DFT results

[HSE06] β-Si3N4 (P63/m): volume = 10.4 Å3/atom [observed: volume = 10.40 Å³/atom (295 K, diffraction)]
[r2SCAN] CePd6O8 (Fm-3m): volume = 14.9 Å3/atom
[r2SCAN] LiCa2Ga2N2H (I4/mmm): volume = 14.6 Å3/atom
[r2SCAN] Ba3PbRuO6 (R-3c): volume = 16.9 Å3/atom
[r2SCAN] Pd5Cd2In2 (I4/mmm): volume = 16.9 Å3/atom
[PBEsol] Mo2Si (P6222): volume = 14.2 Å3/atom
[r2SCAN] SnGeTeSe (Cm): volume = 28.4 Å3/atom
[r2SCAN] AgBi3O6 (P21/c): volume = 14.8 Å3/atom
[r2SCAN+rVV10] Cs2PtSe12 (P213): volume = 33.1 Å3/atom
[r2SCAN+rVV10] ZnBeSe2 (I-42d): volume = 19.6 Å3/atom
[r2SCAN] HfRu3C (Pm-3m): volume = 13.4 Å3/atom
[r2SCAN] cubic Mg3Sb2: volume = 29.5 Å3/atom [observed: Mg3Sb2 (P-3m1): volume = 26.18 Å³/atom (diffraction)]